Computed values

triclinic Cu₂HgBrCl₂I (space group P1), +0.8% biaxial strain in the (001) plane; GFN1-xTB (tight binding); calculated direct band gap 2.163 eV
Ba2TlVO6 (space group Fm-3m); HSE06 hybrid DFT; calculated direct band gap 2.774 eV
triclinic MgSb₄O₈ (space group P-1), on the lattice of MgBi4O8; r²SCAN+D3(BJ)-ATM; calculated direct band gap 2.114 eV
tetragonal Si₄C₃Ge (space group I-42m), at 7.5 GPa; HSE06 hybrid DFT; calculated direct band gap 0.732 eV
hexagonal CuAlS₂ (copper aluminum sulfide) (space group P6₃/mmc); GW (G₀W₀@LDA); calculated direct band gap 2.611 eV [experimental value: CuAlS2 (chalcopyrite, I-42d): band gap = 3.5 eV (direct)]
low-pressure magnesium boron nitride, -0.5% biaxial strain in the (11-20) plane; r²SCAN+rVV10; calculated direct band gap 1.751 eV
half-Heusler HfPtGe, +3.6% uniaxial strain along [001]; DD-PBE0; calculated direct band gap 1.322 eV
rhombohedral CsClI₆ (space group R-3m); HSE06 hybrid DFT; calculated direct band gap 2.097 eV
monoclinic barium lead vanadium oxide BaPb₂V₆O₁₈ (space group C2); rMGGAC (remark: doubtful: the run may have ended in a false, metastable or unconverged electronic or spin state); calculated direct band gap 2.687 eV
hexagonal CdSnSSe (space group P-6m2), on the lattice of CdPbSSe; HSE06 hybrid DFT; calculated direct band gap 0.544 eV
tetragonal barium peroxide (space group I4/mmm); PBEsol0; calculated direct band gap 4.440 eV
rhombohedral strontium yttrium oxide Sr₃Y₄O₉ (space group R3); TASK; calculated direct band gap 6.110 eV
monoclinic ordered Ga₀.₆Al₀.₄As₀.₆P₀.₄ (space group Cm), +2.25% shear strain between [001] and [010]; r²SCANh; calculated direct band gap 2.223 eV
Mg7HgO8 (space group Cmmm); DD-r²SCANH; calculated direct band gap 4.698 eV
TiAs2O6F2 (space group P-3m1); r²SCAN+D3(BJ); calculated direct band gap 2.938 eV
Mo3WO12 (space group Cm), at 6 GPa; DFT (PBEsol); calculated direct band gap 1.019 eV
orthorhombic lithium silver selenide LiAgSe (space group Cmme); DSH; calculated direct band gap 3.690 eV
rock-salt barium monoxide; HSE06 hybrid DFT; calculated direct band gap 3.322 eV [experimental value: smallest direct gap = 3.98 eV (NaCl type, single crystal, 2 K, direct gap at X point)]
Pb2SnS3 (space group Immm), +1.5% biaxial strain in the (010) plane; HSE12s; calculated direct band gap 0.373 eV; elastic strain energy 5.247 meV atom⁻¹; direction-averaged in-plane stress σip (positive for tension) 2.081 GPa
orthorhombic ordered In₀.₅Al₀.₅BAs₂ (space group Pmm2), on the lattice of InAlB2P4; HSE06 hybrid DFT; calculated direct band gap 0.816 eV
trigonal strontium gallium arsenide SrGaAs (space group P3m1), on the lattice of SrGaSb; TPSSh; calculated direct band gap 1.187 eV
tetragonal HfTiN₂O (space group I4mm), +0.8% biaxial strain in the (110) plane; HSE06 hybrid DFT; calculated direct band gap 2.484 eV
LiCu3TiTe4 (space group P-43m), +4.5% biaxial strain in the (111) plane, other dimensions held; HSEsol+SOC; calculated direct band gap 2.070 eV; elastic strain energy 25.65 meV atom⁻¹; direction-averaged in-plane stress σip (positive for tension) 3.374 GPa
monoclinic aluminum bismuth oxide AlBiO₃ (space group C2/m), +1% biaxial strain in the (001) plane; DFT-LDA; calculated direct band gap 3.088 eV
triclinic In₂AsPSe₆Te₂ (space group P1); r²SCAN50; calculated direct band gap 3.554 eV
rutile hafnium dioxide (space group P4₂/mnm), -1% biaxial strain in the (001) plane; DFT-LDA; calculated direct band gap 3.905 eV [experimental value: unstrained HfO2 (monoclinic, P21/c): smallest direct gap = 5.61 eV (powder, 300 K, diffuse reflectance)]
SnSi5 (space group I-4m2), at 4.5 GPa; SCAN0; calculated direct band gap 1.684 eV
monoclinic ordered K₀.₅Rb₀.₅AlSe₂ (space group Pm), on the lattice of KRbAl2S4; HSE06 hybrid DFT; calculated direct band gap 4.067 eV
monoclinic Cd₆Se₄TeS (space group Cm); PBEsol+D3(BJ); calculated direct band gap 0.229 eV
rhombohedral calcium lanthanum titanium oxide CaLa₂TiO₆ (space group R-3); HSE06 hybrid DFT; calculated direct band gap 5.078 eV
cubic Au₂S (aurous sulfide) (space group Pn-3m), at 1 GPa; DFT-LDA; calculated direct band gap 1.786 eV
monoclinic Ge₂TiCl₈ (space group C2/m); vdW-DF3-opt1; calculated direct band gap 1.440 eV